- LiZrPdAl in P42/mmc: PBEsol+DMFT largest long-lived d-shell local moment in the paramagnetic state 0.021 Bohr magnetons, maximum instantaneous local moment of a d shell 0.776 Bohr magnetons, quasiparticle mass enhancement factor m*/m_b 1.007
- tetragonal Ti5Pt4Au in P4/mmm: DFT-PBEsol electronic DOS in a window of about ±0.2 eV centered on the Fermi energy 1.087 states/eV per atom, VRH shear modulus G 84.64 GPa, VRH Young's modulus 223.3 GPa, elastic stiffness coefficient c11 313.8 GPa, elastic stiffness coefficient c12 133.4 GPa, elastic stiffness coefficient c13 156.5 GPa
- triclinic Co4Pd5PtNi2 in P1, ordered P1 structure with 35% unlike-atom pairs: hybrid DFT (HSE06) (remark: doubtful: it includes the strain energy of another functional's geometry) formation energy -0.26 eV atom⁻¹
- monoclinic ReSSe in Pm: PET-OMat-S (machine-learned potential) (remark: doubtful: it includes the strain energy of another functional's geometry) formation energy -0.27 eV atom⁻¹
- tetragonal ZrIrGa5 in P4/mmm: DFT (LDA) (remark: doubtful: it includes the strain energy of another functional's geometry) formation energy -0.50 eV atom⁻¹
- tetragonal CrMnPt6 in P4/mmm: LDA (VWN) electronic DOS in a window of about ±0.2 eV centered on the Fermi energy 1.153 states/eV per atom, spin polarization ratio near the Fermi energy 52.52 %, largest atomic spin magnetic moment 3.687 Bohr magnetons
- orthorhombic ordered PbS0.25Se0.75 in Cmmm: M06-SX (remark: doubtful) orientationally averaged effective hole mass (harmonic average) 0.148 mₑ
- chi-WCo3, -1.2% (0001) biaxial strain: HSEsol (remark: doubtful) energy difference ΔE with respect to the unstrained lattice 7.297 meV/atom, mean biaxial stress (tension positive) -8.983 GPa
- rhombohedral manganese silicon nitride (MnSiN2) in R-3m: DFT (r2SCAN) (remark: not the ground state) volume per atom 10.1 Å^3/atom [experiment: MnSiN2 (Pna21): volume 10.83 Å³/atom (diffraction)]
- trigonal Os2Co3Ge in P-3m1: DFT-PBEsol ρ 14.47 g cm⁻³, mean distance to the closest neighbouring atom 2.428 Å, unit-cell parameter a 4.074 Å, c lattice constant 5.030 Å, average of the 14 shortest interatomic distances from the Os site 2.675 Å
- beta-acetonitrile (C2H3N) in Cmc21: TASK (remark: doubtful) orientationally averaged effective hole mass (harmonic average) 2.238 mₑ
- monoclinic MoVS3Se in Pm, keeping the HfVS3Se lattice: r²SCAN+rVV10 mean distance to the closest neighbouring atom 2.408 Å, average of the 6 shortest interatomic distances from the Mo site 2.497 Å